Calculated properties

- Mo: r2SCAN volume 16 Å³/atom; vs experiment: volume = 15.59 Å³/atom (diffraction)
- La1 O8 Si2 Ta1 (I-4m2): SevenNet-0+D3(BJ) (machine-learned potential) bulk modulus 191 GPa
- AgInSn (Amm2): PBEsol volume 22 Å³/atom
- hcp Fe (P6_3/mmc): LDA (VWN) density of states within about 0.2 eV of the Fermi level 1.185 states/eV per atom, mean Fermi velocity 3.816 10⁵ m/s
- 1T-VTe2 (P-3m1), free-standing 2D crystal, number of layers: 5: PBE+D3(BJ) density of states within about 0.2 eV of the Fermi level 0.658 states/eV per atom, spin polarisation near the Fermi level -2.64 %, largest spin moment on one atom 0.694 μB
- Al1 As1 Ga1 N1 (R3m): PET-OMat-S (machine-learned potential) formation energy -0.3 eV/atom
- Sc2SnGeSb2Te8 (C222): r2SCAN (remark: doubtful: it includes the strain energy of another functional's geometry) formation energy -0.5 eV/atom
- Al5InAs2P4 (P1): GFN1-xTB (tight binding) bulk modulus 67 GPa